{"compound": "hexagonal tungsten phosphide (WP)", "space_group": "P-6m2", "method": "PBE", "mass per unit volume [g/cm3]": 12.17, "nearest-neighbor distance averaged over all atoms [Å]": 2.468, "a-axis lattice constant [Å]": 3.246, "lattice parameter c [Å]": 3.212, "mean bond length between the W site and its 6 nearest neighbours [Å]": 2.468, "measured": "WP (MnP type, Pnma): density 12.06 g/cm³ (direct density measurement)"}
{"compound": "rhombohedral Ba2CuO2Br", "space_group": "R-3m", "method": "PBEsol", "mass per unit volume [g/cm3]": 4.829, "nearest-neighbor distance averaged over all atoms [Å]": 2.324, "a-axis lattice constant [Å]": 4.296, "lattice parameter c [Å]": 29.05, "mean bond length between the Ba site and its 3 nearest neighbours [Å]": 2.574, "measured": "a = 4.281, c = 29.417 Å (diffraction)"}
{"compound": "cubic MoGe", "space_group": "P213", "system": "(001)-plane biaxial strain: +1%", "method": "PBE", "mass per unit volume [g/cm3]": 8.832, "nearest-neighbor distance averaged over all atoms [Å]": 2.516, "shortest Ge nearest-neighbour distance [Å]": 2.516, "longest Ge bond length in the first coordination shell [Å]": 3.118, "out-of-plane strain normal to (001) [%]": -0.606}
{"compound": "trigonal Hf3V2", "space_group": "P3m1", "method": "PBEsol", "mass per unit volume [g/cm3]": 11.37, "nearest-neighbor distance averaged over all atoms [Å]": 2.784, "a-axis lattice constant [Å]": 3.102, "lattice parameter c [Å]": 22.33, "mean bond length between the V site and its 12 nearest neighbours [Å]": 2.910}
{"compound": "trigonal VHfTaC3", "space_group": "P3m1", "method": "PBE", "mass per unit volume [g/cm3]": 11.28, "nearest-neighbor distance averaged over all atoms [Å]": 2.196, "a-axis lattice constant [Å]": 3.155, "lattice parameter c [Å]": 30.49}
{"compound": "trigonal ordered PbS0.5Se0.5", "space_group": "P-3m1", "method": "PBEsol", "mass per unit volume [g/cm3]": 6.570, "nearest-neighbor distance averaged over all atoms [Å]": 2.910, "a-axis lattice constant [Å]": 5.040, "lattice parameter c [Å]": 12.07, "mean bond length between the Pb site and its 4 nearest neighbours [Å]": 2.921}
{"compound": "hexagonal silicon disulfide (SiS2)", "space_group": "P6222", "method": "r2SCAN", "mass per unit volume [g/cm3]": 1.941, "nearest-neighbor distance averaged over all atoms [Å]": 2.136, "a-axis lattice constant [Å]": 6.284, "lattice parameter c [Å]": 6.918, "mean bond length between the S site and its 2 nearest neighbours [Å]": 2.136, "measured": "SiS2 (orthorhombic, Ibam): density 2.04 g/cm³"}
{"compound": "CuPt-ordered GaInAs2", "space_group": "R3m", "method": "PBE", "mass per unit volume [g/cm3]": 5.202, "nearest-neighbor distance averaged over all atoms [Å]": 2.542, "a-axis lattice constant [Å]": 4.223, "lattice parameter c [Å]": 20.73, "mean bond length between the In site and its 4 nearest neighbours [Å]": 2.636}
{"compound": "KLiTaNbO6", "space_group": "R3", "method": "PBEsol", "mass per unit volume [g/cm3]": 5.627, "nearest-neighbor distance averaged over all atoms [Å]": 2.004, "a-axis lattice constant [Å]": 5.529, "lattice parameter c [Å]": 13.90, "mean bond length between the K site and its 6 nearest neighbours [Å]": 2.685}
{"compound": "cubic LiMg3", "space_group": "Fm-3m", "method": "PBE", "mass per unit volume [g/cm3]": 1.536, "nearest-neighbor distance averaged over all atoms [Å]": 3.038, "a-axis lattice constant [Å]": 7.016, "mean bond length between the Mg site and its 12 nearest neighbours [Å]": 3.195}
{"compound": "tetragonal CSi2", "space_group": "I-4m2", "method": "PBEsol", "mass per unit volume [g/cm3]": 2.933, "nearest-neighbor distance averaged over all atoms [Å]": 1.982, "a-axis lattice constant [Å]": 3.244, "lattice parameter c [Å]": 14.67, "mean bond length between the C site and its 4 nearest neighbours [Å]": 1.925}
{"compound": "γ-lanthanum", "method": "r2SCAN", "mass per unit volume [g/cm3]": 5.984, "nearest-neighbor distance averaged over all atoms [Å]": 3.686, "a-axis lattice constant [Å]": 4.256, "shortest interatomic distance involving La [Å]": 3.686, "measured": "density 5.98 g/cm³ (γ, bcc, phase stable above 868 C), a = 4.26 Å (γ, bcc, above 865 C)"}
{"compound": "tetragonal NiPt6Si", "space_group": "P4/mmm", "method": "PBEsol", "mass per unit volume [g/cm3]": 18.43, "nearest-neighbor distance averaged over all atoms [Å]": 2.707, "a-axis lattice constant [Å]": 3.851, "lattice parameter c [Å]": 7.635, "mean bond length between the Ni site and its 12 nearest neighbours [Å]": 2.721}
{"compound": "cubic Mg7V", "space_group": "Fm-3m", "method": "PBE", "remark": "not the ground state", "mass per unit volume [g/cm3]": 2.128, "nearest-neighbor distance averaged over all atoms [Å]": 3.124, "a-axis lattice constant [Å]": 8.837, "mean bond length between the V site and its 12 nearest neighbours [Å]": 3.124}
{"compound": "cubic BiPb2TaO6", "space_group": "Fm-3m", "method": "PBE", "mass per unit volume [g/cm3]": 9.405, "nearest-neighbor distance averaged over all atoms [Å]": 2.234, "a-axis lattice constant [Å]": 8.599, "mean bond length between the Bi site and its 6 nearest neighbours [Å]": 2.307}
{"compound": "beta-cobalt", "method": "PBEsol", "remark": "doubtful", "mass per unit volume [g/cm3]": 9.319, "measured": "density 8.8 g/cm³ (fcc, 298 K)"}
{"compound": "rhombohedral HgPb", "space_group": "R-3m", "method": "PBE", "mass per unit volume [g/cm3]": 11.72, "nearest-neighbor distance averaged over all atoms [Å]": 3.346, "a-axis lattice constant [Å]": 3.552, "lattice parameter c [Å]": 15.87, "mean bond length between the Pb site and its 12 nearest neighbours [Å]": 3.449}
{"compound": "WTiAl10", "space_group": "P312", "method": "PBEsol", "mass per unit volume [g/cm3]": 4.455, "nearest-neighbor distance averaged over all atoms [Å]": 2.758, "a-axis lattice constant [Å]": 4.911, "lattice parameter c [Å]": 8.951, "mean bond length between the W site and its 12 nearest neighbours [Å]": 2.790}
{"compound": "orthorhombic KHg2", "space_group": "Imma", "system": "+2.4% axial strain in the [100] direction", "method": "PBE", "mass per unit volume [g/cm3]": 7.028, "avg. transverse strain εT [%]": -0.845, "measured": "unstrained KHg2 (α, KHg2 type, orthorhombic, Imma): density 7.95 g/cm³"}
{"compound": "cubic chromium (Cr)", "space_group": "I-43m", "method": "PBE", "mass per unit volume [g/cm3]": 7.269, "nearest-neighbor distance averaged over all atoms [Å]": 2.373, "a-axis lattice constant [Å]": 8.832, "mean distance between the Cr site and its first-shell neighbors [Å]": 2.615, "measured": "density 7.507 g/cm³ (γ, α-Mn type, 293 K, X-ray density), a = 8.735 Å (α-Mn type, 298 K, electrodeposited, X-ray diffraction)"}
{"compound": "MoN", "space_group": "P-62m", "method": "PBEsol", "mass per unit volume [g/cm3]": 8.610, "nearest-neighbor distance averaged over all atoms [Å]": 2.022, "a-axis lattice constant [Å]": 5.101, "lattice parameter c [Å]": 2.823, "mean distance between the Mo site and its first-shell neighbors [Å]": 2.091, "measured": "MoN (hexagonal): density 9.2 g/cm³ (298 K)"}
{"compound": "rhombohedral LiIn", "space_group": "R-3m", "method": "r2SCAN", "mass per unit volume [g/cm3]": 4.746, "nearest-neighbor distance averaged over all atoms [Å]": 3.033, "a-axis lattice constant [Å]": 3.196, "lattice parameter c [Å]": 14.44, "shortest interatomic distance involving In [Å]": 3.033, "measured": "LiIn (Fd-3m): density 5.158 g/cm³ (single crystal, 293 K)"}
{"compound": "trigonal InGaAlSb3", "space_group": "P3m1", "method": "PBE", "mass per unit volume [g/cm3]": 4.954, "nearest-neighbor distance averaged over all atoms [Å]": 2.720, "a-axis lattice constant [Å]": 4.500, "lattice parameter c [Å]": 11.03, "mean bond length between the Sb site and its 4 nearest neighbours [Å]": 2.757}
{"compound": "rock-salt lead sulfide", "method": "PBE", "mass per unit volume [g/cm3]": 7.330, "nearest-neighbor distance averaged over all atoms [Å]": 3.004, "a-axis lattice constant [Å]": 6.007, "mean bond length between the S site and its 6 nearest neighbours [Å]": 3.004, "measured": "density 7.6 g/cm³ (rock salt, 300 K), a = 5.936 Å (cubic, 299 K)"}
{"compound": "tetragonal Sn4ZnS5", "space_group": "I4/mmm", "method": "r2SCAN", "mass per unit volume [g/cm3]": 4.688, "nearest-neighbor distance averaged over all atoms [Å]": 2.488, "a-axis lattice constant [Å]": 4.068, "lattice parameter c [Å]": 29.98, "mean distance between the S site and its first-shell neighbors [Å]": 2.842}
{"compound": "orthorhombic PbHf3C2Ge2", "space_group": "Cmm2", "method": "r2SCAN", "mass per unit volume [g/cm3]": 8.695, "nearest-neighbor distance averaged over all atoms [Å]": 2.284, "a-axis lattice constant [Å]": 6.790, "unit-cell edge length b [Å]": 8.642, "lattice parameter c [Å]": 5.936, "mean bond length between the Hf site and its 2 nearest neighbours [Å]": 2.091}
{"compound": "monoclinic PtAgCu4", "space_group": "Pm", "method": "PBEsol", "mass per unit volume [g/cm3]": 11.96, "nearest-neighbor distance averaged over all atoms [Å]": 2.544, "a-axis lattice constant [Å]": 4.427, "unit-cell edge length b [Å]": 2.735, "lattice parameter c [Å]": 6.417, "conventional-cell β [degrees]": 95.23}
{"compound": "tetragonal tin (Sn)", "space_group": "P4/nmm", "system": "-2% axial strain in the [001] direction", "method": "PBEsol", "mass per unit volume [g/cm3]": 7.041, "nearest-neighbor distance averaged over all atoms [Å]": 3.034, "shortest Sn nearest-neighbour distance [Å]": 3.034, "longest Sn bond length in the first coordination shell [Å]": 3.041, "avg. transverse strain εT [%]": 8.066, "measured": "unstrained Sn (white (β), I41/amd): density 7.28 g/cm³ (298 K)"}
{"compound": "tetragonal InB2P2As", "space_group": "I-4m2", "method": "PBEsol", "mass per unit volume [g/cm3]": 4.688, "nearest-neighbor distance averaged over all atoms [Å]": 2.115, "a-axis lattice constant [Å]": 3.489, "lattice parameter c [Å]": 15.91, "mean bond length between the B site and its 4 nearest neighbours [Å]": 2.069}
{"compound": "Cd4AgGaO6", "space_group": "P2/m", "method": "PBEsol", "mass per unit volume [g/cm3]": 8.033, "nearest-neighbor distance averaged over all atoms [Å]": 2.198, "a-axis lattice constant [Å]": 5.854, "unit-cell edge length b [Å]": 3.246, "lattice parameter c [Å]": 7.871, "conventional-cell β [degrees]": 91.52}
{"compound": "monoclinic Pt3CoSi4", "space_group": "Pm", "method": "PBEsol", "mass per unit volume [g/cm3]": 11.25, "nearest-neighbor distance averaged over all atoms [Å]": 2.353, "a-axis lattice constant [Å]": 5.384, "unit-cell edge length b [Å]": 3.521, "lattice parameter c [Å]": 5.892, "conventional-cell β [degrees]": 90.40}
{"compound": "cubic AuScHg2", "space_group": "Fm-3m", "method": "PBE", "mass per unit volume [g/cm3]": 13.08, "nearest-neighbor distance averaged over all atoms [Å]": 2.982, "a-axis lattice constant [Å]": 6.887, "mean bond length between the Hg site and its 8 nearest neighbours [Å]": 2.982}